First-principles data

GGA-PBEsol predicts that CdIn2GeO6 in P-6m2 has a volume of 13.0 Å³ per atom.
r²SCAN gives ferroelectric LiNbO₃ (R3c starting geometry) a formation energy of -2.80 eV per atom. Experimentally, it has a formation enthalpy of -1365.2 kJ/mol (hexagonal, 298 K).
r²SCAN+D3(BJ) predicts that Al₃PAs₂ in P3m1 has a mean electron effective mass of 0.33 electron masses.
GGA-PBEsol gives Cu₂PbGeS₄ in I4̄ ((001)-plane biaxial strain: +2.4%) a theoretical smallest direct gap of 0.773 eV. Measurements on unstrained Cu2PbGeS4 (P31) find a smallest direct gap of 1.78 eV (powder, diffuse reflectance).
GGA-PBEsol predicts that ZrGeO₄ in I4̄m2 has a lowest optical phonon at the zone centre (negative if imaginary) of 159.2 cm⁻¹.
MACE-MPA-0 (machine-learned potential) gives the tantalum molybdenum nitride Ta₂MoN₃ in P6̄ a shear modulus (Hill average) of 68.50 GPa, a Young's modulus (Hill average) of 190.6 GPa, an elastic constant C11 of 380.2 GPa, an elastic constant C12 of 297.7 GPa, an elastic constant C13 of 205.5 GPa and an elastic constant C33 of 447.3 GPa.
PBE+U predicts that the strontium iron titanium oxide SrFe₃Ti₄O₁₂ in Im3̄ has a volume of 10.9 Å³ per atom.
GGA-PBE predicts that the lithium niobium bismuth oxide Li₂NbBiO₆ in R3̄ has a volume of 11.6 Å³ per atom.
revPBE+D3(BJ) gives Cd₂SSe in P4̄m2 a volume of 26.8 Å³ per atom.
rSCAN predicts that NaCl-type CdS (NaCl-type starting structure) (remark: doubtful: it includes the strain energy of another functional's geometry) has an energy relative to the zinc blende structure of 90.22 meV/atom.
LDA predicts that V6GaSn in Pm-3 (spins ferromagnetic) has a density of states within about 0.2 eV of the Fermi level of 1.785 states/eV per atom and a largest spin moment on one atom of 0.000 μB.
PET-OMat-S (machine-learned potential) gives Al₇N₂P₃As₂ in Imm2 (+1% strain applied along the [001] axis) a volume of 18.0 Å³ per atom.
PBE+D3(BJ) gives the tantalum tungsten selenide TaWSe₄ in P6̄m2 a lattice constant a of 3.353 Å, a lattice constant c of 12.69 Å, a density of 9.146 g/cm³, a mean distance to the nearest neighbour of 2.565 Å, a shortest distance from Se to its first shell of neighbours of 2.549 Å and a longest distance from Se to its first shell of neighbours of 2.581 Å. Experimentally, W0.50Ta0.50Se2 (alloy, CdCl2 type, R-3m) has a density of 8.999 g/cm³ (powder, X-ray density).
GGA-PBEsol predicts that InGaN2 in P3m1 has a lattice constant a of 3.354 Å, a lattice constant c of 11.00 Å, a density of 6.586 g/cm³, a mean distance to the nearest neighbour of 2.010 Å, a shortest distance from Ga to its first shell of neighbours of 1.924 Å and a longest distance from Ga to its first shell of neighbours of 2.023 Å.
GGA-PBEsol gives Ta₃Nb₃C₂N₄ in Cm (pressure: 5 GPa) a density of states within about 0.4 eV of the Fermi level of 0.329 states/eV per atom.
PET-MAD-S 1.6 (machine-learned potential) gives Al₂NP in P3m1 ((101̄0)-plane biaxial strain: -1.2%) an energy relative to the unstrained cell of 3.444 meV/atom and a mean in-plane stress, positive in tension of -3.136 GPa.
GGA-PBEsol gives the yttrium gallium nitride Y₂GaN₃ in I4/mmm an elastic constant C13 of 108.7 GPa, an elastic constant C33 of 302.9 GPa, an elastic constant C44 of 106.1 GPa, a Poisson's ratio (Hill average) of 0.232, a longitudinal speed of sound in a polycrystal of 7.065 km/s and a transverse speed of sound in a polycrystal of 4.172 km/s.
GGA-PBE gives GaAlNAs in Pmm2 (-3% uniaxial strain along [001], other dimensions held) a density of states within about 0.2 eV of the Fermi level of 0.129 states/eV per atom.
SevenNet-l3i5 (machine-learned potential) gives intermetallic Sr₃Ga in Fm3̄m a formation energy of -0.02 eV per atom.
r²SCAN predicts that the titanium rhenium germanide TiReGe in P6̄2m (+2% strain applied along the [112̄0] axis) has a mean transverse strain of -0.625 %.
PET-OMat-S (machine-learned potential) predicts that Ba2ScNbO6 in P4/mmm (+1% uniaxial strain along [110]) has an energy relative to the unstrained cell of 1.015 meV/atom and a uniaxial stress, positive in tension of 2.228 GPa.
LDA gives ScSbO₄ in I4₁/amd an elastic constant C33 of 337.3 GPa, an elastic constant C44 of 67.75 GPa, a Poisson's ratio (Hill average) of 0.382, a longitudinal speed of sound in a polycrystal of 6.519 km/s, a transverse speed of sound in a polycrystal of 2.845 km/s and an elastic Debye temperature of 411.1 K.
GGA-PBEsol predicts that KInOSe in Pmm2 (+1.2% strain applied along the [100] axis) has a lattice constant a of 3.627 Å, a lattice constant b of 4.185 Å, a lattice constant c of 6.782 Å, a density of 4.015 g/cm³, a mean distance to the nearest neighbour of 2.360 Å and a shortest distance from In to its first shell of neighbours of 2.132 Å.
GGA-PBEsol gives a freestanding sheet of tungsten telluride WTe₂ (uniaxially strained in-plane by +2%, normal to a shortest lattice vector) a transverse strain in the plane of -0.910 %.
GGA-PBE predicts that HfGeSi in Fdd2 has a density of states within about 0.2 eV of the Fermi level of 0.332 states/eV per atom.
LDA predicts that ZnGeN₂ in R3m ((0001)-plane biaxial strain: -0.8%) has a strain normal to the (0001) plane of 0.446 %.
SevenNet-l3i5 (machine-learned potential) predicts that Ga₆BSi₂ in P6̄2m (remark: without LO-TO splitting) has a highest zone-center phonon frequency of 270 cm⁻¹.
LDA gives intermetallic NiCu in C2/m (+2.4% strain applied along the [010] axis) a mean Fermi velocity of 2.334 10⁵ m/s, an energy relative to the unstrained cell of 3.477 meV/atom and a uniaxial stress, positive in tension of 4.400 GPa.
Stillinger-Weber (force field) predicts that Zn₂SSe in P4̄m2 ((100)-plane biaxial strain: +1.5%) has an energy relative to the unstrained cell of 3.799 meV/atom and a mean in-plane stress, positive in tension of 1.869 GPa.
GGA-PBE gives the potassium tantalum niobium oxide K₂TaNbO₆ in P4/mmm (+1.2% strain applied along the [001] axis) a theoretical band gap of 1.55 eV. Experimentally, unstrained KTa0.5Nb0.5O3 (alloy) has a band gap of 3.6 eV.
Tersoff (force field) gives alpha-cristobalite SiO₂ in P4₁2₁2 (-1% strain applied along the [001] axis) a volume of 15.2 Å³ per atom. As measured, unstrained SiO2 (P41212) has a volume of 14.36 Å³/atom (301 K, diffraction).
GFN1-xTB (tight binding) predicts that SnSi₄CGe₄ in Imm2 has a theoretical band gap of 0.00 eV.